First-principles data

Crystal & Symmetry & Theory & Result & lab value \\
\hline
KSbS$_2$ & C2/c, no. 15 & HSE06 & calculated direct band gap 2.37 eV; mass per unit volume 3.07 g/cc; ΔE vs. competing phases -37 meV/atom & band gap = 1.67 eV (polycrystal, 300 K, database entry flagged as not calculated), density = 3.19 g/cm³ (direct density measurement) \\
ordered Ba$_{1.5}$Sr$_{0.5}$NF & Cm, no. 8 & r²SCAN, of the electrons alone, at long wavelengths & n 2.204; birefringence 0.230 & - \\
ZrHg$_3$Cd$_5$ & Fmm2, no. 42 & r²SCAN+rVV10 & atomic volume 21.4 A^3/atom & - \\
Cs$_3$Cu$_3$P$_2$ & R$\bar{3}$m, no. 166 & r²SCAN+rVV10 & calculated direct band gap 1.50 eV & - \\
GaThN & P4/nmm, no. 129 & r²SCAN+rVV10 & magnetization M 0.00 μB per atom & - \\
ScGe & Cmcm, no. 63 & r2SCAN & mass per unit volume 5.12 g/cc; ΔE vs. competing phases -41 meV/atom; cohesive energy 4.85 eV/atom; DOS at the Fermi level 0.47 per eV per atom & - \\
CoBe2Al & I4/mmm & r2SCAN & formation energy per atom -0.16 eV/atom & - \\
BaGa$_2$GeS$_6$ & P1, no. 1 & r²SCAN+rVV10 & formation energy per atom -1.13 eV/atom & - \\
CsAgICl & Cmc2$_1$, no. 36 & at 0 K, r²SCAN & maximum r$_{ij}$^S 4.17 pm/V; largest product of refractive index cubed and clamped Pockels coefficient 25.2 pm/V; max. n³r^S/ε (ε parallel to the field) 2.51 pm/V & - \\
BiGaO$_3$ & P4mm, no. 99 & r2SCAN & atomic volume 12.9 A^3/atom & - \\
Ca3Ir4Ga4 & I-43m & phonons alone in r²SCAN, at 300 K & electron MFP at 300 K from r²SCAN 5.1 nm & - \\
LiBaLuS3 & C2/m & r2SCAN & ε$_{elec}$ from r2SCAN 5.11 & - \\